DFT results

SevenNet-l3i5 (machine-learned potential) gives Ruddlesden-Popper Ba2PbO4 (I4/mmm) a volume of 18.5 Å³/atom. In experiments on it, the volume is 17.44 Å³/atom (diffraction).
r2SCAN meta-GGA predicts that TiVGe$_2$Si$_2$ (F222, orthorhombic) has a volume of 14.2 Å³/atom.
PET-MAD-S 1.6 (machine-learned potential) predicts that bismuth-I has a volume of 36.8 Å³/atom. In experiments on it, the volume is 34.99 Å³/atom (4 K, diffraction).
DFT (PBEsol) gives bcc molybdenum a volume of 15.3 Å³/atom. As measured, Mo (Im-3m) has a volume of 15.59 Å³/atom (diffraction).
PBE+D3(BJ) predicts that WMo$_2$VSO$_7$ (Cm, monoclinic) has a volume of 12.2 Å³/atom.
DFT (PBEsol) predicts that Hg2Mg3ZnSe6 (P1) has a volume of 26.4 Å³/atom.
MACE-MPA-0 (machine-learned potential) predicts that hexagonal tungsten trioxide (P6/mmm, hexagonal) has a volume of 15.7 Å³/atom. In experiments on WO3 (P6/mmm), the volume is 14.99 Å³/atom (diffraction).
PET-MAD-S 1.6 (machine-learned potential) gives CdI2-type palladium ditelluride a volume of 25.3 Å³/atom. Experiment gives it a volume of 23.90 Å³/atom (113 K, diffraction).
rev-vdW-DF2 predicts that Mo2HfWSe8 (Pmm2, #25) has a volume of 21.9 Å³/atom.
DFT (PBEsol) gives wurtzite mercury selenide (P6$_3$mc, hexagonal) a volume of 29.0 Å³/atom. As measured, HgSe (F-43m) has a volume of 28.07 Å³/atom (diffraction).
DFT (PBE) predicts that Se (selenium) (C2, monoclinic) has a volume of 29.9 Å³/atom. Experiment gives Se (P21/c) a volume of 28.47 Å³/atom (173 K, diffraction).
MACE-MPA-0 (machine-learned potential) predicts that ordered BaZn$_{0.75}$Cd$_{0.25}$OSe (Pm, monoclinic) has a volume of 23.7 Å³/atom.
PET-OMat-S+D3(BJ) (machine-learned potential) gives ordered Hf$_{0.5}$Zr$_{0.5}$Se$_2$ (P2$_1$/m, monoclinic) a volume of 24.3 Å³/atom.
DFT (PBEsol) predicts that MgZnTe2 (P3m1) has a volume of 30.6 Å³/atom.
SevenNet-0 (machine-learned potential) gives HFeSe$_2$ (Pnma, orthorhombic) a volume of 15.6 Å³/atom.
PET-MAD-S 1.6 (machine-learned potential) predicts that NaLi$_3$AgCl$_3$Br$_2$ (Imm2, orthorhombic) has a volume of 20.7 Å³/atom.
PET-MAD-S 1.6 (machine-learned potential) gives ordered Ga$_{0.5}$Al$_{0.5}$P (Pmc2$_1$, orthorhombic) a volume of 20.4 Å³/atom.
SevenNet-l3i5+D3(BJ) (machine-learned potential) gives ordered Ti$_{0.5}$Hf$_{0.5}$O$_2$ (Pmn2$_1$, orthorhombic) a volume of 18.8 Å³/atom.
MACE-MPA-0 (machine-learned potential) predicts that ordered Cd$_{0.2}$Hg$_{0.4}$Zn$_{0.4}$Te (Imm2, orthorhombic) has a volume of 33.9 Å³/atom.
GFN1-xTB (tight binding) predicts that InAl3As4 (Amm2) has a volume of 22.1 Å³/atom.
DFT (PBEsol) predicts that stolzite (lead tungstate) has a volume of 14.8 Å³/atom. Experiment gives it a volume of 14.89 Å³/atom (diffraction).
DFT (PBE) gives Nb$_4$CN$_4$ (I4/m, tetragonal) a volume of 11.8 Å³/atom.
SevenNet-0 (machine-learned potential) predicts that SiSnO4 (Cmmm) has a volume of 10.2 Å³/atom.
DFT (PBE) predicts that orthorhombic strontium stannate (Pnma, orthorhombic) has a volume of 13.8 Å³/atom. In experiments on it, the volume is 13.07 Å³/atom (diffraction).
MEAM (force field) gives CoPd (Pmmm) (remark: doubtful: it relaxed to a cell whose proportions differ from the given one's by over 8%) a volume of 13.0 Å³/atom.
PET-OMat-S (machine-learned potential) predicts that WMo$_2$AlN$_4$ (Cm, monoclinic) has a volume of 12.3 Å³/atom.
PET-OMAD-S (machine-learned potential) gives Sc$_2$InN$_3$ (Immm, orthorhombic) a volume of 11.6 Å³/atom.
PBE+D3(BJ) predicts that SrZrTe$_6$ (Amm2, orthorhombic) has a volume of 29.0 Å³/atom.
Stillinger-Weber (force field) gives Zn5S4Se (Imm2) a volume of 20.5 Å³/atom.
DFT (PBE) predicts that AgIr3 (Pm-3m) has a volume of 15.2 Å³/atom.
DFT (PBEsol) gives diamond cubic Si (Fd-3m) a volume of 20.1 Å³/atom. When it is measured, the volume is 20.02 Å³/atom (300 K, diffraction).
MACE-MPA-0 (machine-learned potential) gives zabuyelite (lithium carbonate) (C2/c, monoclinic) a volume of 10.2 Å³/atom. In experiments on it, the volume is 9.73 Å³/atom (diffraction).